Simulation summary

monoclinic Ga5AlAs5Sb (#6), Pb-on-Al substitution (PbAl), 1 in 4 | r2SCAN | substitutional energy: 2.03 eV
orthorhombic LuCuO3 (#62) | r2SCAN+D3(BJ)-ATM | average volume per atom: 10.7 Å^3/atom
hexagonal MoAl5 (#182), Mn-on-Mo substitution (MnMo), 1 in 6 | HISS | density of electronic states g(E) within roughly 0.4 eV on either side of the Fermi level: 0.161 states/eV per atom
hexagonal ZrCo3B2 (#191) | r2SCAN | lattice constant a: 4.824 angstrom | cell parameter along the c axis: 3.021 angstrom; vs measured: a = 4.863, c = 3.043 Å (diffraction)
monoclinic Li2MgZrSe4 (#10) | PBEsol | formation energy per atom: -1.31 eV/atom
monoclinic Ca2ZnNAs(100) surface (#11), 19.0 Å film | r2SCAN | electron affinity: 1.48 eV
orthorhombic Sc3Se (#63) | r2SCAN | bulk modulus B0: 72 GPa
Nb2Cr3Si (R-3m), neutral Cr-on-Nb antisite, 24-atom cell, from the pure elements | r2SCAN | formation energy E_f: 1.46 eV
orthorhombic NbRhAs2(001) surface (#62), 12.7 Å film | PBEsol | density of electronic states g(E) within roughly 0.2 eV on either side of the Fermi level: 0.727 states/eV per atom
orthorhombic RbKAuSb (#40), neutral K-on-Au antisite (KAu), 32-atom cell, from the pure elements | r2SCAN+D3(BJ) | formation energy E_f: 0.85 eV
MgAg2GeS4 (Pmn21) | HSE06 | calculated max. energy gap near EF: 2.253 eV | calculated energy gap between occupied and unoccupied states: 2.253 eV
monoclinic Pd4AgO8 (#12) | HSE12s | calculated Eg: 0.00 eV
Hf3Ti2C2N3 (Imm2), neutral C vacancy (next to 2 Hf and 4 Ti), 50-atom cell, from the pure elements | HSE06 (remark: doubtful: it includes the strain energy of another functional's geometry) | formation energy E_f: 1.13 eV
cubic Sc6Ga2O (#225) | r2SCAN | Poisson's ratio from the Hill-averaged bulk and shear moduli: 0.279 | longitudinal sound speed in the polycrystalline material: 5.860 km/s | shear sound speed (polycrystalline): 3.242 km/s | Debye characteristic temperature from elastic data: 406.3 K
monoclinic Fe3Ir8 (#12) | r2SCAN | magnetization M: 0.87 μB/atom
trigonal Ir2HgO6 (#162), neutral O self-interstitial (O(i)), 27-atom cell | LDA | density of electronic states g(E) within roughly 0.4 eV on either side of the Fermi level: 0.739 states/eV per atom | total spin moment per cell: 0.001 Bohr magnetons | maximum local spin moment: 0.001 Bohr magnetons
orthorhombic Tl3Cd2I7(010) surface (#55), 14.7 Å film | PBEsol | electron affinity: 3.80 eV
triclinic Rb2Mn3O4 (#2), Fe-on-Mn substitution (FeMn) (site 2 of 2), 1 in 12 | HSE06 (remark: not the ground state) | substitutional energy: 0.61 eV
orthorhombic MnCo3B2(110) surface (#42), 5.4 Å film | r2SCAN | density of electronic states g(E) within roughly 0.2 eV on either side of the Fermi level: 0.531 states/eV per atom | spin polarization near the Fermi level: -26.43 % | maximum local spin moment: 3.561 Bohr magnetons
hexagonal NaICl2(10-10) surface (#194), 11.4 Å film | HSE06 | electron affinity: 4.23 eV
tetragonal MoPt9In2 (#123), Zn-on-Pt substitution (ZnPt) (site 3 of 4), 1 in 18 | r2SCAN | substitutional energy: 0.00 eV
Ti8Zn (I4/mmm), (110) surface, 12.2 Å film | WC | density of electronic states g(E) within roughly 0.2 eV on either side of the Fermi level: 1.830 states/eV per atom
KTlCl4 (I41/a), (001) surface, 7.5 Å film | HSE06 | surface energy γ: 0.06 J m-2
hexagonal Sc3Ni2In4 (#174), neutral Ni vacancy (VNi) (9-fold site), 27-atom cell | BEEF-vdW | density of electronic states g(E) within roughly 0.4 eV on either side of the Fermi level: 0.538 states/eV per atom
rhombohedral Sc2Pd3Sn2(11-20) surface (#160), 4.5 Å film | r2SCAN+SOC | E_vac − EF: 3.85 eV
cubic ScZrGa4 (#216), Ti-on-Zr substitution (TiZr), 1 in 4 | r2SCAN | lattice constant a: 7.399 angstrom | mean dopant–neighbour distance over the 16 closest atoms: 3.085 angstrom | relative change in mean atomic volume: -1.146 %
VTaNbC3 (P3m1) | PBEsol | density of electronic states g(E) within roughly 0.4 eV on either side of the Fermi level: 0.414 states/eV per atom
monoclinic NbW3S7Se (#8), 2D form, 1 layer | rev-vdW-DF2 (remark: doubtful) | E_vac − EF: 5.95 eV
orthorhombic LiBH4 (#40), neutral Cu in an interstitial position (Cu(i)), 48-atom cell | HSE06 (remark: doubtful) | calculated max. energy gap near EF: 2.981 eV | total spin moment per cell: 0.996 Bohr magnetons
monoclinic InAlS3 (#12) | HSE06+D3 | lattice constant a: 12.83 angstrom | b: 3.677 angstrom | cell parameter along the c axis: 10.04 angstrom | ρ: 3.343 g/cm^3 | avg. NN distance rNN: 2.308 angstrom | angle between the a and c axes of the conventional cell: 93.76 degrees
orthorhombic TaCo2B4 (#71) | HSE06 | density of electronic states g(E) within roughly 0.4 eV on either side of the Fermi level: 0.189 states/eV per atom
orthorhombic SrHfO3 (#63), Rh-on-Sr substitution (RhSr) (4-fold site), 1 in 8 | N12 | total spin moment per cell: 3 Bohr magnetons | maximum local spin moment: 2.173 Bohr magnetons